Calculated properties

Crystal, Space group, Theory, Mean atomic volume of the MLFF-optimized structure [A^3/atom], MLIP formation energy (MLIP-relaxed structures) [eV atom⁻¹], Energy relative to competing phases from a machine-learning potential at its own optimized geometries [meV atom⁻¹], observed
ReW₂NbP₆, Cm, "the learned potential PET-MAD, at its own relaxed structure and not DFT's", 16.07, -0.486, 72, -
Al₈Re₄Sr, I4/mmm, "the learned potential PET-MAD, at its own relaxed structure and not DFT's", 16.79, -0.279, 51, -
VNa₃O₄, R3c, "the learned potential PET-OMATPES, at its own relaxed structure and not DFT's", 13.82, -2.294, 27, "VNa3O4 (phase not stated): formation enthalpy -1756 kJ/mol, or -2.275 eV/atom (298 K)"
Tl₂LiCsO₄, R3m, "the learned potential PET-MAD, at its own relaxed structure and not DFT's", 15.61, -1.140, 54, -
CuBaGe, Pnma, "the learned potential PET-MAD, at its own relaxed structure and not DFT's", 26.05, -0.485, 10, -
GaZnIrCo, F-43m, "the learned potential PET-OMATPES, at its own relaxed structure and not DFT's", 12.78, -0.277, 44, -
RhAu₂O₂, P-3m1, "the learned potential PET-MAD, at its own relaxed structure and not DFT's", 13.78, -0.462, 106, -
Ba3Au2Si, Cmcm, "the learned potential PET-MAD, at its own relaxed structure and not DFT's", 33.32, -0.668, 70, -
PtBaI, R-3m, "the learned potential PET-MAD, at its own relaxed structure and not DFT's", 36.79, -1.351, 141, -
RbHf2N3, P-3m1, "the learned potential PET-MAD, at its own relaxed structure and not DFT's", 14.34, -1.569, -75, -
BiPrO₃, P3m1, "the learned potential PET-OMat, at its own relaxed structure and not DFT's", 16.16, -2.232, 30, -
LaLi₃K₂O₄, P-1, "the learned potential PET-MAD, at its own relaxed structure and not DFT's", 14.71, -2.175, 60, -
Sc₂CaO₄, Fd-3m, "the learned potential PET-MAD, at its own relaxed structure and not DFT's", 13.29, -3.691, 14, Sc2CaO4 (Pnma): volume 12.20 Å³/atom (diffraction)
Pa2NiGe4Sb2, I4/mmm, "the learned potential PET-OMATPES, at its own relaxed structure and not DFT's", 21.48, -0.365, 119, -
Lu₂LiBCl₂, P-3m1, "the learned potential PET-MAD, at its own relaxed structure and not DFT's", 18.79, -1.420, 68, -
CuZrAs₂, P4/nmm, "the learned potential PET-MAD, at its own relaxed structure and not DFT's", 16.92, -0.708, 15, -
ZrPdZn, Pnma, "the learned potential PET-MAD, at its own relaxed structure and not DFT's", 16.81, -0.609, -14, -